Calculated properties

Within r2SCAN+rVV10, tin diselenide in P2/m is found to have a volume of 26.3 Å³/atom. Experimentally, SnSe2 (P-3m1) has a volume of 25.73 Å³/atom (diffraction).

Within r2SCAN, Rb12SiTe3F10 (110) in Im-3m is found to have a semilocal ionisation energy of 2.42 eV and a semilocal electron affinity of -0.48 eV.

Within r2SCAN, RuSbS in P21/c is found to have a density of 7.63 g/cm³, an energy above competing phases of -40 meV/atom and a cohesive energy of 4.47 eV/atom. Experiment gives it a density of 7.76 g/cm³ (arsenopyrite type, 298 K, X-ray density).

Hf7Ca2O16 in P-31c was studied in r2SCAN, where its shear modulus equals 99 GPa and its Young's modulus equals 254 GPa.

Within r2SCAN, V2PtC in P63/mmc (no spin) is found to have a density of 10.96 g/cm³, a cohesive energy of 6.30 eV/atom and a states at Fermi level of 0.564 per eV per atom.

ZnGe2Te (01-12) in P-3m1 was studied in r2SCAN, where its work function equals 4.95 eV.

Ni2GeSi3 in P-4m2 was studied in r2SCAN, where its formation energy equals -0.27 eV/atom.

TlMg2AlTe4 in I-42m was studied in HSE06, where its calculated least direct gap equals 2.30 eV and its calculated band gap with spin-orbit coupling equals 1.58 eV.

Within r2SCAN, Ti5Ru8Ge3 in Pm-3m is found to have a formation energy of -0.78 eV/atom.

Within r2SCAN+U, ordered Ba4.5Ca1.5La2Fe4O15 (11-1) in P1 is found to have a surface energy of 1.00 J/m2.

Within r2SCAN, L12 Ni3Ge is found to have a net magnetic moment of 0.00 μB/atom.

Within r2SCAN+rVV10, InBi3S6 in Ia-3 is found to have a formation energy of -0.48 eV/atom.

Zr3SnN2 in P63/mmc was studied in r2SCAN, where its net magnetic moment equals 0.00 μB/atom.

Within r2SCAN, the (11-4) surface of TaMo7N12 in Cm is found to have a surface energy of 1.97 J/m2.

Within r2SCAN, CdAg2GeSeS3 in Pc is found to have a binding energy of a hydrogen-like donor of 23.4 meV, an orbital radius of a hydrogen-like donor of 31.9 Å and a static permittivity that screens a point charge of 9.6.

WZr3Sc4N8 in R-3m was studied in PBEsol, where its net magnetic moment equals 0.00 μB/atom.